Computed values

| Crystal | Space group | Case | Functional | Result | experiment |
|---|---|---|---|---|---|
| Cu4I3Br | P-43m | - | PET-OMAD-S (machine-learned potential) | arithmetic mean of the Voigt and Reuss shear moduli 15.36 GPa; Hill-averaged Young's modulus 41.73 GPa; highest Γ-point phonon frequency of the simulation cell 158.2 cm^-1; formation energy referenced to the F-43m phases of CuBr and CuI 5.976 meV per atom; VRH Poisson's ratio 0.359; longitudinal wave speed c_L in a polycrystal 3.443 km s⁻¹ | - |
| zinc-blende beryllium selenide | F-43m | - | PET-OMAD-S (machine-learned potential) | arithmetic mean of the Voigt and Reuss shear moduli 51.24 GPa; Hill-averaged Young's modulus 125.4 GPa; elastic stiffness constant C11 124.1 GPa; elastic stiffness constant C12 51.63 GPa; elastic stiffness constant C44 64.61 GPa; VRH Poisson's ratio 0.224 | - |
| akimotoite (magnesium metasilicate) | R-3 | - | PET-OMAD-S (machine-learned potential) | arithmetic mean of the Voigt and Reuss shear moduli 124.7 GPa; Hill-averaged Young's modulus 308.9 GPa; elastic stiffness constant C11 427.2 GPa; elastic stiffness constant C12 142.1 GPa; elastic stiffness constant C13 76.77 GPa; elastic stiffness constant C33 346.5 GPa | shear modulus = 131 GPa (single crystal, Brillouin spectroscopy), C11 = 472 GPa (ilmenite structure, 298 K), C12 = 168 GPa (ilmenite structure, 298 K), C13 = 70 GPa (ilmenite, single crystal), C33 = 382 GPa (ilmenite structure, 298 K); MgSiO3 (phase not stated): Young's modulus = 90 GPa (ceramic) |
| otavite (cadmium carbonate) | - | - | DFT-PBEsol | arithmetic mean of the Voigt and Reuss shear moduli 35.05 GPa; Hill-averaged Young's modulus 94.44 GPa; elastic stiffness constant C11 189.5 GPa; elastic stiffness constant C12 99.20 GPa; elastic stiffness constant C13 78.89 GPa | - |
| AuAg2In | P-3m1 | - | DFT-PBEsol | arithmetic mean of the Voigt and Reuss shear moduli 23.08 GPa; Hill-averaged Young's modulus 64.43 GPa; elastic stiffness constant C11 125.3 GPa; elastic stiffness constant C12 90.42 GPa; elastic stiffness constant C13 85.25 GPa; elastic stiffness constant C33 160.1 GPa | - |
| LuTiRu2 | Fm-3m | - | PET-OMAD-S (machine-learned potential) | arithmetic mean of the Voigt and Reuss shear moduli 60.31 GPa; Hill-averaged Young's modulus 161.6 GPa; highest Γ-point phonon frequency of the simulation cell 197.5 cm^-1; formation energy referenced to the Pm-3m phases of LuRu and TiRu 77.50 meV per atom; VRH Poisson's ratio 0.339; longitudinal wave speed c_L in a polycrystal 4.717 km s⁻¹ | - |
| ordered Mg0.5Zn0.5O | P3m1 | biaxially strained by +1% in the (0001) plane | DFT-PBEsol | arithmetic mean of the Voigt and Reuss shear moduli 41.91 GPa; Hill-averaged Young's modulus 113.2 GPa; elastic stiffness constant C11 195.1 GPa; elastic stiffness constant C12 109.8 GPa; elastic stiffness constant C13 98.63 GPa | - |
| HfRuNiSi2 | I-4m2 | - | PET-OMAD-S (machine-learned potential) | arithmetic mean of the Voigt and Reuss shear moduli 85.79 GPa; Hill-averaged Young's modulus 223.6 GPa; elastic stiffness constant C11 258.2 GPa; elastic stiffness constant C12 161.3 GPa; elastic stiffness constant C13 133.3 GPa; elastic stiffness constant C33 338.9 GPa | - |
| In2AlSb3 | I-4m2 | - | PET-OMAD-S (machine-learned potential) | arithmetic mean of the Voigt and Reuss shear moduli 23.19 GPa; Hill-averaged Young's modulus 59.52 GPa; elastic stiffness constant C11 80.97 GPa; elastic stiffness constant C12 21.13 GPa; elastic stiffness constant C13 35.85 GPa; elastic stiffness constant C33 64.35 GPa | - |
| zinc-blende cadmium sulfide | F-43m | - | DFT-PBEsol | arithmetic mean of the Voigt and Reuss shear moduli 17.68 GPa; Hill-averaged Young's modulus 48.42 GPa; energy difference ΔE with respect to the wurtzite phase 1.49 meV per atom; VRH Poisson's ratio 0.370; longitudinal wave speed c_L in a polycrystal 4.205 km s⁻¹ | CdS (hexagonal, P63mc): shear modulus = 15 GPa (polycrystal, 293 K), Young's modulus = 42 GPa (polycrystal, 293 K), Poisson's ratio = 0.38 (293 K, polycrystal average from single-crystal data); CdS (hexagonal, point group 6mm, P63mc): longitudinal speed of sound = 4500 m/s (single crystal, extensional mode) |
| Mg4PbSi | P4/mmm | - | PET-OMAD-S (machine-learned potential) | arithmetic mean of the Voigt and Reuss shear moduli 30.60 GPa; Hill-averaged Young's modulus 74.83 GPa; highest Γ-point phonon frequency of the simulation cell 294.9 cm^-1; formation energy referenced to the Fm-3m phases of Mg2Pb and Mg2Si 20.16 meV per atom; VRH Poisson's ratio 0.223; longitudinal wave speed c_L in a polycrystal 4.695 km s⁻¹ | - |
| Al3PAs2 | I-4m2 | - | PET-OMAD-S (machine-learned potential) | arithmetic mean of the Voigt and Reuss shear moduli 37.46 GPa; Hill-averaged Young's modulus 95.79 GPa; elastic stiffness constant C11 130.8 GPa; elastic stiffness constant C12 30.85 GPa; elastic stiffness constant C13 55.27 GPa; elastic stiffness constant C33 104.8 GPa | - |
| LiCoSe2 | R-3m | - | PET-OMAD-S (machine-learned potential) | arithmetic mean of the Voigt and Reuss shear moduli 31.59 GPa; Hill-averaged Young's modulus 80.37 GPa; elastic stiffness constant C11 144.4 GPa; elastic stiffness constant C12 46.94 GPa; elastic stiffness constant C13 27.64 GPa; elastic stiffness constant C33 72.55 GPa | - |
| β-lithium nitride | - | uniaxially strained by +3% along [1-100] | DFT-PBEsol | arithmetic mean of the Voigt and Reuss shear moduli 42.14 GPa; Hill-averaged Young's modulus 102.8 GPa; total energy per atom referenced to zero strain 2.060 meV per atom; axial stress under uniaxial loading (tensile positive) 2.358 GPa; VRH Poisson's ratio 0.220 | - |
| zinc-blende indium arsenide | F-43m | - | PET-OMAD-S (machine-learned potential) | arithmetic mean of the Voigt and Reuss shear moduli 26.30 GPa; Hill-averaged Young's modulus 67.92 GPa; elastic stiffness constant C11 76.65 GPa; elastic stiffness constant C12 43.02 GPa; elastic stiffness constant C44 35.49 GPa; VRH Poisson's ratio 0.291 | shear modulus = 28 GPa, Young's modulus = 74 GPa, C11 = 83.29 GPa (zinc blende, 300 K), C12 = 45.26 GPa (zincblende, 298 K, n-type, ultrasound), C44 = 39.5 GPa (293 K), Poisson's ratio = 0.3 |
| TaNbMoP3 | P-6 | - | PET-OMAD-S (machine-learned potential) | arithmetic mean of the Voigt and Reuss shear moduli 110.4 GPa; Hill-averaged Young's modulus 278.9 GPa; elastic stiffness constant C11 269.4 GPa; elastic stiffness constant C12 121.3 GPa; elastic stiffness constant C13 158.7 GPa; elastic stiffness constant C33 398.7 GPa | - |
| ordered Sc0.5In0.5N | R3m | - | DFT-PBEsol | arithmetic mean of the Voigt and Reuss shear moduli 45.87 GPa; Hill-averaged Young's modulus 124.2 GPa; elastic stiffness constant C11 229.7 GPa; elastic stiffness constant C12 113.5 GPa; elastic stiffness constant C13 90.30 GPa | - |
| CaPd2Si2 | I4/mmm | - | PET-OMAD-S (machine-learned potential) | arithmetic mean of the Voigt and Reuss shear moduli 41.98 GPa; Hill-averaged Young's modulus 111.6 GPa; elastic stiffness constant C11 159.5 GPa; elastic stiffness constant C12 58.15 GPa; elastic stiffness constant C13 95.20 GPa; elastic stiffness constant C33 179.4 GPa | - |
| rutile GeO2 | P42/mnm | at 12 GPa | PET-OMAD-S (machine-learned potential) | arithmetic mean of the Voigt and Reuss shear moduli 86.53 GPa; Hill-averaged Young's modulus 235.6 GPa; elastic stiffness constant C11 306.1 GPa; elastic stiffness constant C12 298.4 GPa; elastic stiffness constant C13 196.1 GPa; elastic stiffness constant C33 594.9 GPa | GeO2 (P42/mnm) at ambient pressure: C13 = 187.4 GPa (single crystal, ultrasonics), C33 = 599.4 GPa (single crystal, ultrasonics); GeO2 (rutile structure, P42/mnm) at ambient pressure: C11 = 337.2 GPa (298 K), C12 = 188.2 GPa (298 K); GeO2 (tetragonal, P42/mnm) at ambient pressure: shear modulus = 150 GPa (isotropic average), Young's modulus = 378 GPa (isotropic average) |
| antifluorite sodium oxide | - | - | DFT-PBEsol | arithmetic mean of the Voigt and Reuss shear moduli 31.84 GPa; Hill-averaged Young's modulus 78.42 GPa; elastic stiffness constant C11 107.4 GPa; elastic stiffness constant C12 19.30 GPa; elastic stiffness constant C44 25.57 GPa | - |
| layered LiRhO2 | R-3m | uniaxially strained by +0.8% along [11-20] | DFT-PBEsol | arithmetic mean of the Voigt and Reuss shear moduli 50.83 GPa; Hill-averaged Young's modulus 134.8 GPa; total energy per atom referenced to zero strain 0.329 meV per atom; axial stress under uniaxial loading (tensile positive) 1.536 GPa; VRH Poisson's ratio 0.326 | - |
| B20 TcSi | - | - | PET-OMAD-S (machine-learned potential) | arithmetic mean of the Voigt and Reuss shear moduli 101.5 GPa; Hill-averaged Young's modulus 265.4 GPa; elastic stiffness constant C11 334.2 GPa; elastic stiffness constant C12 176.6 GPa; elastic stiffness constant C44 120.3 GPa; VRH Poisson's ratio 0.307 | - |
| BaAuSb | P63/mmc | - | PET-OMAD-S (machine-learned potential) | arithmetic mean of the Voigt and Reuss shear moduli 27.41 GPa; Hill-averaged Young's modulus 69.25 GPa; elastic stiffness constant C11 112.0 GPa; elastic stiffness constant C12 44.33 GPa; elastic stiffness constant C13 26.40 GPa; elastic stiffness constant C33 55.06 GPa | - |
| ordered In0.5Ga0.5N | P3m1 | - | DFT-PBEsol | arithmetic mean of the Voigt and Reuss shear moduli 71.54 GPa; Hill-averaged Young's modulus 185.8 GPa; elastic stiffness constant C11 249.0 GPa; elastic stiffness constant C12 106.0 GPa; elastic stiffness constant C13 92.09 GPa | - |